DFT (PBEsol) predicts that Nb2ScAgO7 (I-4m2) (pressurized to 2.5 GPa) has a length of lattice vector a of 3.800 Å, a c-axis length of 20.46 Å, a density ρ of 5.066 g/cc and an average nearest-neighbor distance of 1.990 Å.
PBE+D3(BJ) gives Si5C3 (R3m) (pressurized to 2 GPa) a length of lattice vector a of 2.705 Å, a c-axis length of 42.12 Å, a density ρ of 3.292 g/cc, an average nearest-neighbor distance of 1.874 Å, a min. Si–1NN distance of 1.760 Å and a maximum distance from Si to its first-shell neighbors of 2.764 Å.
DFT (PBE) gives cubic PbCsBr3 a length of lattice vector a of 5.995 Å, a density ρ of 4.469 g/cc and an average nearest-neighbor distance of 3.246 Å. Measurements on it find a = 5.874 Å (perovskite, high-temperature form). Measurements on PbCsBr3 (orthorhombic, Pnma) find a density of 4.86 g/cm³.
DFT (r2SCAN) predicts that SrNa2SiS4 (I-42m) has a length of lattice vector a of 7.078 Å, a c-axis length of 7.465 Å, a density ρ of 2.575 g/cc and an average nearest-neighbor distance of 2.391 Å. In the lab, SrNa2SiS4 (trigonal, R3c) shows a density of 2.638 g/cm³ (calculated from lattice parameters).
DFT (PBE) gives NbTa2N3 (Cm) (-1.6% isotropic strain within the (001) plane) a length of lattice vector a of 7.602 Å, a unit-cell parameter b of 2.907 Å, a c-axis length of 5.929 Å, a density ρ of 12.86 g/cc, an average nearest-neighbor distance of 2.201 Å and a min. Ta–1NN distance of 2.197 Å.
PBE+D3(BJ) predicts that a sheet of Mo2SeTe3 has a length of lattice vector a of 3.388 Å, a unit-cell parameter b of 6.215 Å, an average nearest-neighbor distance of 2.654 Å, a thickness t measured between outermost atomic centres of 10.43 Å, a min. Te–1NN distance of 2.691 Å and a maximum distance from Te to its first-shell neighbors of 2.820 Å.
r2SCAN+D3(BJ) gives TaZr2HfSe8 (C2/m) a length of lattice vector a of 25.57 Å, a unit-cell parameter b of 3.689 Å, a c-axis length of 6.405 Å, a density ρ of 6.663 g/cc, an average nearest-neighbor distance of 2.647 Å and an angle β between the conventional lattice vectors a and c of 104.5 deg.
DFT (PBEsol) gives Al2BiTiO6 (R3) a length of lattice vector a of 5.181 Å, a c-axis length of 13.29 Å, a density ρ of 6.560 g/cc, an average nearest-neighbor distance of 1.948 Å, a min. Bi–1NN distance of 2.306 Å and a maximum distance from Bi to its first-shell neighbors of 2.469 Å.
DFT (PBE) gives Co10YSm (Pmmm) a length of lattice vector a of 3.936 Å, a unit-cell parameter b of 4.951 Å and a c-axis length of 8.574 Å.
DFT (PBEsol) gives Ni2FeMn (Imm2) a length of lattice vector a of 3.486 Å, a unit-cell parameter b of 3.487 Å, a c-axis length of 6.995 Å, a density ρ of 8.911 g/cc, an average nearest-neighbor distance of 2.450 Å and a min. Mn–1NN distance of 2.443 Å.
DFT (PBE) gives LuYLa2O6 (P3m1) a length of lattice vector a of 3.794 Å, a c-axis length of 11.94 Å, a density ρ of 7.115 g/cc, an average nearest-neighbor distance of 2.337 Å, a min. La–1NN distance of 2.302 Å and a maximum distance from La to its first-shell neighbors of 2.731 Å.
DFT (PBE) gives NaBiSSe (I41md) (-1% biaxial strain in the (110) plane) a length of lattice vector a of 5.813 Å, a c-axis length of 11.94 Å, a density ρ of 5.649 g/cc, an average nearest-neighbor distance of 2.852 Å, a min. S–1NN distance of 2.796 Å and a maximum distance from S to its first-shell neighbors of 2.999 Å.
PBE+D3(BJ) predicts that PbSnSb2 (R3m) (at 3 GPa) has a length of lattice vector a of 4.161 Å, a c-axis length of 27.73 Å, a density ρ of 6.822 g/cc, an average nearest-neighbor distance of 2.838 Å, a min. Pb–1NN distance of 2.943 Å and a maximum distance from Pb to its first-shell neighbors of 2.943 Å.
DFT (PBE) predicts that alpha-CdSO4 (Pmn21) has a length of lattice vector a of 6.588 Å, a unit-cell parameter b of 4.857 Å, a c-axis length of 4.888 Å, a density ρ of 4.426 g/cc, an average nearest-neighbor distance of 1.622 Å and a min. S–1NN distance of 1.479 Å. Experimentally, CdSO4 (Pmn21) has a = 6.558, b = 4.698, c = 4.719 Å (diffraction, on the paper's own axes) and a density of 4.69 g/cm³ (293 K).
DFT (r2SCAN) gives TiZr2Pb3O9 (Pm) a length of lattice vector a of 4.240 Å, a unit-cell parameter b of 4.074 Å, a c-axis length of 12.23 Å, a density ρ of 7.830 g/cc, an average nearest-neighbor distance of 2.053 Å and an angle β between the conventional lattice vectors a and c of 91.07 deg.
DFT (PBEsol) gives TiSi (Cmmm) (+1% isotropic strain within the (100) plane) a length of lattice vector a of 3.584 Å, a unit-cell parameter b of 4.150 Å, a c-axis length of 3.829 Å, a density ρ of 4.429 g/cc, an average nearest-neighbor distance of 2.622 Å and a min. Si–1NN distance of 2.622 Å. In experiments on unstrained TiSi (FeB type, Pnma), the density is 4.34 g/cm³.